According to DFT-LDA, MoWSe4 in P-6m2 (remark: doubtful: it includes the strain energy of another functional's geometry) has a formation energy of -0.60 eV/atom.

According to DFT (PBE), ordered Ga0.5Al0.5 in P-3m1 (+3.6% biaxial strain in the (0001) plane, other dimensions held) (remark: doubtful) has an energy relative to the unstrained cell of 18.71 meV/atom.

At the SevenNet-l3i5 (machine-learned potential) level, rutile SnO2 in P4_2/mnm (+1.5% uniaxial strain along [100], other dimensions held) (remark: without LO-TO splitting) shows a highest zone-center phonon of 706 cm-1. As measured, unstrained SnO2 (rutile, P42/mnm) has a highest zone-centre phonon of 777 cm⁻¹ (single crystal, B2g mode).

At the DFT (PBE) level, Al10P8SbAs in Pm (on the lattice of Ga10P8SbAs) (remark: doubtful) shows an electron effective mass of 0.33 m_e.

At the DFT (PBE) level, Sc2GaN3 in P-3m1 (on the lattice of Sc2AlN3) shows a hole mass (harmonic mean over directions) of 0.568 m_e, a shear modulus (Hill average) of 126.9 GPa, a Young's modulus (Hill average) of 322.8 GPa, an elastic constant C11 of 451.7 GPa and an elastic constant C12 of 149.6 GPa.

At the WC level, LaScO3 in P3m1 (remark: doubtful: it includes the strain energy of another functional's geometry) shows a formation energy of -3.39 eV/atom.

At the DFT (PBEsol) level, Zn2SeTe in P3m1 (-0.5% biaxial strain in the (11-20) plane) shows a strain normal to the (11-20) plane of 0.417 %.

At the MACE-MPA-0 (machine-learned potential) level, Hf4CNS2 in P312 shows a bulk modulus of 171 GPa.

According to PET-OMat-S+D3(BJ) (machine-learned potential), BaAg2GeS4 in I-42m has a volume of 23.1 Å³/atom. In the lab, BaAg2GeS4 (I-42m) shows a volume of 23.36 Å³/atom (diffraction).

According to vdW-DF2, MoSeTe in R3m has a bulk modulus of 47 GPa.

According to DFT (PBE), erniggliite (Tl2As2SnS6) (-1.2% biaxial strain in the (0001) plane) has a hole mass (harmonic mean over directions) of 1.278 m_e, an energy relative to the unstrained cell of 2.223 meV/atom and a mean in-plane stress, positive in tension of -1.064 GPa.

According to vdW-DF-cx, HfCo5NiGe6 in Cmm2 (remark: doubtful: the result may owe much to the strain of another method's geometry) has a density of states within about 0.4 eV of the Fermi level of 0.745 states/eV per atom, a spin polarisation near the Fermi level of 0.74 % and a largest spin moment on one atom of 0.096 μB.

According to PBE+D3(BJ), ordered WS1.75Se0.25 in P3m1 (+0.8% biaxial strain in the (0001) plane) has a volume of 18.0 Å³/atom.

At the r2SCAN+rVV10 level, NbWTe4 in Pmn2_1 (+2.4% biaxial strain in the (100) plane) shows a density of states within about 0.4 eV of the Fermi level of 0.369 states/eV per atom.

At the MACE-MPA-0 (machine-learned potential) level, GaAl2Sb3 in I-4m2 (+1% uniaxial strain along [001]) (remark: without LO-TO splitting) shows a highest zone-center phonon of 291 cm-1.

At the DFT (PBEsol) level, WMo2Si6 in C222 (+1% biaxial strain in the (010) plane) shows a longest distance from Si to its first shell of neighbours of 2.688 Å and a strain normal to the (010) plane of -0.462 %.